Calculated properties

Formula	Symmetry	lab value	Method	Result
KB6	Pm-3m	-	PBEsol, quasi-harmonic to first order	average linear thermal expansion coefficient at 300 K (PBEsol) 4.8 ×10⁻⁶ K⁻¹; mean linear CTE (300–1000 K, PBEsol) 7.2 ×10⁻⁶ K⁻¹; Grüneisen γ (PBEsol, 300 K) 0.82
LiSnSb	R3m	-	PBEsol, quasi-harmonic to first order	average linear thermal expansion coefficient at 300 K (PBEsol) 28.7 ×10⁻⁶ K⁻¹; Grüneisen γ (PBEsol, 300 K) 1.34; (∂P/∂T)_V at 300 K from PBEsol 2.10 MPa/K
hexagonal HoAuCd	#189	-	PBEsol, quasi-harmonic to first order	average linear thermal expansion coefficient at 300 K (PBEsol) 12.4 ×10⁻⁶ K⁻¹; mean linear CTE (300–1000 K, PBEsol) 12.8 ×10⁻⁶ K⁻¹; Grüneisen γ (PBEsol, 300 K) 1.80; (∂P/∂T)_V at 300 K from PBEsol 3.46 MPa/K
Nb4SnB2S	P-6m2	-	PBEsol, quasi-harmonic to first order	average linear thermal expansion coefficient at 300 K (PBEsol) 6.4 ×10⁻⁶ K⁻¹; mean linear CTE (300–1000 K, PBEsol) 7.2 ×10⁻⁶ K⁻¹; Grüneisen γ (PBEsol, 300 K) 1.49
PaRh2P2	P-3m1	-	PBEsol, quasi-harmonic to first order	average linear thermal expansion coefficient at 300 K (PBEsol) 6.8 ×10⁻⁶ K⁻¹; mean linear CTE (300–1000 K, PBEsol) 7.5 ×10⁻⁶ K⁻¹; Grüneisen γ (PBEsol, 300 K) 1.66; (∂P/∂T)_V at 300 K from PBEsol 3.76 MPa/K
orthorhombic Pa2Os3Al9	#63	-	PBEsol, quasi-harmonic to first order	average linear thermal expansion coefficient at 300 K (PBEsol) 8.1 ×10⁻⁶ K⁻¹; mean linear CTE (300–1000 K, PBEsol) 8.9 ×10⁻⁶ K⁻¹; Grüneisen γ (PBEsol, 300 K) 1.65; (∂P/∂T)_V at 300 K from PBEsol 3.71 MPa/K
orthorhombic Hf2Al3	#43	-	PBEsol, quasi-harmonic to first order	average linear thermal expansion coefficient at 300 K (PBEsol) 9.1 ×10⁻⁶ K⁻¹; mean linear CTE (300–1000 K, PBEsol) 9.8 ×10⁻⁶ K⁻¹; Grüneisen γ (PBEsol, 300 K) 1.50; (∂P/∂T)_V at 300 K from PBEsol 3.20 MPa/K
ScNbGaC	P63mc	-	PBEsol, quasi-harmonic to first order	average linear thermal expansion coefficient at 300 K (PBEsol) 7.3 ×10⁻⁶ K⁻¹; mean linear CTE (300–1000 K, PBEsol) 8.1 ×10⁻⁶ K⁻¹; Grüneisen γ (PBEsol, 300 K) 1.30
YB2C	Pmma	-	PBEsol, quasi-harmonic to first order	average linear thermal expansion coefficient at 300 K (PBEsol) 7.1 ×10⁻⁶ K⁻¹; mean linear CTE (300–1000 K, PBEsol) 8.9 ×10⁻⁶ K⁻¹; Grüneisen γ (PBEsol, 300 K) 1.36
cubic La3AlO	#221	-	PBEsol, quasi-harmonic to first order	average linear thermal expansion coefficient at 300 K (PBEsol) 9.5 ×10⁻⁶ K⁻¹; mean linear CTE (300–1000 K, PBEsol) 10.2 ×10⁻⁶ K⁻¹; Grüneisen γ (PBEsol, 300 K) 1.28; (∂P/∂T)_V at 300 K from PBEsol 2.05 MPa/K
rhombohedral Cu3Ge4As7	#146	-	PBEsol, quasi-harmonic to first order	average linear thermal expansion coefficient at 300 K (PBEsol) 6.2 ×10⁻⁶ K⁻¹; mean linear CTE (300–1000 K, PBEsol) 6.9 ×10⁻⁶ K⁻¹; Grüneisen γ (PBEsol, 300 K) 0.75; (∂P/∂T)_V at 300 K from PBEsol 1.37 MPa/K
cubic LaOs4Sb12	#204	-	PBEsol, quasi-harmonic to first order	average linear thermal expansion coefficient at 300 K (PBEsol) 8.2 ×10⁻⁶ K⁻¹; mean linear CTE (300–1000 K, PBEsol) 8.5 ×10⁻⁶ K⁻¹; Grüneisen γ (PBEsol, 300 K) 1.61; (∂P/∂T)_V at 300 K from PBEsol 2.72 MPa/K
orthorhombic Y2Cu	#62	-	PBEsol, quasi-harmonic to first order	average linear thermal expansion coefficient at 300 K (PBEsol) 11.8 ×10⁻⁶ K⁻¹; mean linear CTE (300–1000 K, PBEsol) 12.2 ×10⁻⁶ K⁻¹; Grüneisen γ (PBEsol, 300 K) 1.18; (∂P/∂T)_V at 300 K from PBEsol 2.05 MPa/K
orthorhombic Hf2TiN	#38	-	PBEsol, quasi-harmonic to first order	average linear thermal expansion coefficient at 300 K (PBEsol) 5.8 ×10⁻⁶ K⁻¹; mean linear CTE (300–1000 K, PBEsol) 6.3 ×10⁻⁶ K⁻¹; Grüneisen γ (PBEsol, 300 K) 1.13
zirconium carbosulfide MAX phase	-	linear thermal expansion coefficient = 8.8 10⁻⁶/K (polycrystal, 298 to 2273 K)	PBEsol, quasi-harmonic to first order	average linear thermal expansion coefficient at 300 K (PBEsol) 6.3 ×10⁻⁶ K⁻¹; mean linear CTE (300–1000 K, PBEsol) 7.3 ×10⁻⁶ K⁻¹; Grüneisen γ (PBEsol, 300 K) 1.48
rhombohedral Hf2BN	#166	-	PBEsol, quasi-harmonic to first order	average linear thermal expansion coefficient at 300 K (PBEsol) 5.6 ×10⁻⁶ K⁻¹; mean linear CTE (300–1000 K, PBEsol) 6.7 ×10⁻⁶ K⁻¹; Grüneisen γ (PBEsol, 300 K) 1.47
cubic Tl3Pb	#221	-	PBEsol, quasi-harmonic to first order	average linear thermal expansion coefficient at 300 K (PBEsol) 27.9 ×10⁻⁶ K⁻¹; Grüneisen γ (PBEsol, 300 K) 2.29
hexagonal GdFe3B2	#191	-	PBEsol, quasi-harmonic to first order	average linear thermal expansion coefficient at 300 K (PBEsol) 7.1 ×10⁻⁶ K⁻¹; mean linear CTE (300–1000 K, PBEsol) 8.4 ×10⁻⁶ K⁻¹; Grüneisen γ (PBEsol, 300 K) 1.24; (∂P/∂T)_V at 300 K from PBEsol 4.00 MPa/K
cubic sodium lanthanum sulfide (NaLaS2)	#227	-	PBEsol, quasi-harmonic to first order	average linear thermal expansion coefficient at 300 K (PBEsol) 18.4 ×10⁻⁶ K⁻¹; Grüneisen γ (PBEsol, 300 K) 1.45; (∂P/∂T)_V at 300 K from PBEsol 2.25 MPa/K
rock-salt ScP	Fm-3m	-	PBEsol, quasi-harmonic to first order	average linear thermal expansion coefficient at 300 K (PBEsol) 9.3 ×10⁻⁶ K⁻¹; mean linear CTE (300–1000 K, PBEsol) 10.2 ×10⁻⁶ K⁻¹; Grüneisen γ (PBEsol, 300 K) 1.41
orthorhombic Dy3Hg2CdSn2	#63	-	PBEsol, quasi-harmonic to first order	average linear thermal expansion coefficient at 300 K (PBEsol) 15.1 ×10⁻⁶ K⁻¹; mean linear CTE (300–1000 K, PBEsol) 15.4 ×10⁻⁶ K⁻¹; Grüneisen γ (PBEsol, 300 K) 1.92; (∂P/∂T)_V at 300 K from PBEsol 3.30 MPa/K
tetragonal ScSiB	#109	-	PBEsol, quasi-harmonic to first order	average linear thermal expansion coefficient at 300 K (PBEsol) 7.7 ×10⁻⁶ K⁻¹; mean linear CTE (300–1000 K, PBEsol) 9.5 ×10⁻⁶ K⁻¹; Grüneisen γ (PBEsol, 300 K) 1.40
hexagonal Zr5NiBi3	#193	-	PBEsol, quasi-harmonic to first order	average linear thermal expansion coefficient at 300 K (PBEsol) 10.8 ×10⁻⁶ K⁻¹; mean linear CTE (300–1000 K, PBEsol) 11.3 ×10⁻⁶ K⁻¹; Grüneisen γ (PBEsol, 300 K) 1.90; (∂P/∂T)_V at 300 K from PBEsol 3.63 MPa/K
cubic YBe2	#227	-	PBEsol, quasi-harmonic to first order	average linear thermal expansion coefficient at 300 K (PBEsol) 17.4 ×10⁻⁶ K⁻¹; mean linear CTE (300–1000 K, PBEsol) 19.6 ×10⁻⁶ K⁻¹; Grüneisen γ (PBEsol, 300 K) 1.59; (∂P/∂T)_V at 300 K from PBEsol 3.85 MPa/K
tetragonal Hf3Si2	#127	-	PBEsol, quasi-harmonic to first order	average linear thermal expansion coefficient at 300 K (PBEsol) 7.3 ×10⁻⁶ K⁻¹; mean linear CTE (300–1000 K, PBEsol) 7.9 ×10⁻⁶ K⁻¹; Grüneisen γ (PBEsol, 300 K) 1.48
cubic HoAgCdZn	#216	-	PBEsol, quasi-harmonic to first order	average linear thermal expansion coefficient at 300 K (PBEsol) 17.2 ×10⁻⁶ K⁻¹; mean linear CTE (300–1000 K, PBEsol) 17.6 ×10⁻⁶ K⁻¹; Grüneisen γ (PBEsol, 300 K) 2.02; (∂P/∂T)_V at 300 K from PBEsol 4.30 MPa/K
orthorhombic CsLa2CuTeS3	#63	-	PBEsol, quasi-harmonic to first order	average linear thermal expansion coefficient at 300 K (PBEsol) 18.1 ×10⁻⁶ K⁻¹; Grüneisen γ (PBEsol, 300 K) 1.60; (∂P/∂T)_V at 300 K from PBEsol 2.19 MPa/K
rhombohedral KSmO2	#166	-	PBEsol, quasi-harmonic to first order	average linear thermal expansion coefficient at 300 K (PBEsol) 14.2 ×10⁻⁶ K⁻¹; mean linear CTE (300–1000 K, PBEsol) 15.2 ×10⁻⁶ K⁻¹; Grüneisen γ (PBEsol, 300 K) 1.51
C40 NbSi2	P6222	linear thermal expansion coefficient = 8.4 10⁻⁶/K (298 K)	PBEsol, quasi-harmonic to first order	average linear thermal expansion coefficient at 300 K (PBEsol) 7.1 ×10⁻⁶ K⁻¹; mean linear CTE (300–1000 K, PBEsol) 7.9 ×10⁻⁶ K⁻¹; Grüneisen γ (PBEsol, 300 K) 1.55
Ca3Mg	Pm-3m	-	PBEsol, quasi-harmonic to first order	average linear thermal expansion coefficient at 300 K (PBEsol) 23.3 ×10⁻⁶ K⁻¹; Grüneisen γ (PBEsol, 300 K) 1.24
tetragonal ZnNi4O5	#87	-	PBEsol, quasi-harmonic to first order	average linear thermal expansion coefficient at 300 K (PBEsol) 11.0 ×10⁻⁶ K⁻¹; mean linear CTE (300–1000 K, PBEsol) 12.5 ×10⁻⁶ K⁻¹; Grüneisen γ (PBEsol, 300 K) 1.74; (∂P/∂T)_V at 300 K from PBEsol 6.86 MPa/K
monoclinic Cu2Si3P5	#5	-	PBEsol, quasi-harmonic to first order	average linear thermal expansion coefficient at 300 K (PBEsol) 4.7 ×10⁻⁶ K⁻¹; mean linear CTE (300–1000 K, PBEsol) 6.0 ×10⁻⁶ K⁻¹; Grüneisen γ (PBEsol, 300 K) 0.71; (∂P/∂T)_V at 300 K from PBEsol 1.41 MPa/K